DFT results

We ran r²SCAN on D019 WIr3 (P63/mmc) and found that its a-axis lattice constant is 5.520 Å, its unit cell dimension c is 4.405 Å, its density ρ is 21.73 g/cm^3, its average nearest-neighbor distance ⟨d_NN⟩ is 2.718 Å and its shortest interatomic distance d_min is 2.717 Å. In the lab, it shows a = 5.499, c = 4.394 Å (powder, time-of-flight neutron diffraction). We ran r²SCAN on the barium gallium bismuth oxide Ba6GaBiO2 (P4/mmm, tetragonal) and found that its a-axis lattice constant is 5.449 Å, its unit cell dimension c is 10.90 Å, its density ρ is 5.823 g/cm^3, its average nearest-neighbor distance ⟨d_NN⟩ is 2.936 Å and its mean Ba–neighbor distance (2 nearest neighbors) is 2.728 Å. We ran GGA-PBE on the molybdenum cobalt silicide MoCoSi (Pnma, orthorhombic) and found that its a-axis lattice constant is 6.039 Å, its b-axis length is 3.626 Å, its unit cell dimension c is 6.913 Å, its density ρ is 8.029 g/cm^3, its average nearest-neighbor distance ⟨d_NN⟩ is 2.354 Å and its shortest interatomic distance d_min is 2.264 Å. We ran PBE+D3(BJ) on a Sb dopant on a Se site (SbSe) in S1 Se1 Zr1 (P-6m2, hexagonal) (site fraction 1/8) and found that its a-axis lattice constant is 3.578 Å, its unit cell dimension c is 12.17 Å, its average nearest-neighbor distance at the 3-coordinate dopant site is 2.997 Å and its volume change per atom is -1.782 %. When a Sb dopant on a Zn site (SbZn) in Mg1 S1 Se1 Zn1 (Pmm2, orthorhombic) (site fraction 1/8) is calculated with GGA-PBE, the a-axis lattice constant is 4.121 Å, the b-axis length is 4.041 Å, the unit cell dimension c is 5.741 Å, the average nearest-neighbor distance at the 4-coordinate dopant site is 2.807 Å and the volume change per atom is 2.294 %. When a Bi dopant on a P site (BiP) in molybdenum phosphide MoP (P3m1, trigonal) (site fraction 1/18) is calculated with GGA-PBE, the a-axis lattice constant is 3.272 Å, the unit cell dimension c is 3.222 Å, the average nearest-neighbor distance at the 6-coordinate dopant site is 2.657 Å and the volume change per atom is 2.775 %. We ran GGA-PBE on a Zr dopant on a Ta site (ZrTa) in ordered Ta0.5Nb0.5N (Imm2, orthorhombic) (site fraction 1/9) and found that its a-axis lattice constant is 2.916 Å, its b-axis length is 2.918 Å, its unit cell dimension c is 10.35 Å, its average nearest-neighbor distance at the 6-coordinate dopant site is 2.280 Å and its volume change per atom is 0.631 %. We ran PBE+D3(BJ) on Bi1 In2 Sb1 (P4mm, tetragonal) and found that its a-axis lattice constant is 4.856 Å, its unit cell dimension c is 4.813 Å, its density ρ is 8.200 g/cm^3, its average nearest-neighbor distance ⟨d_NN⟩ is 3.052 Å and its mean interlayer d-spacing is 4.813 Å.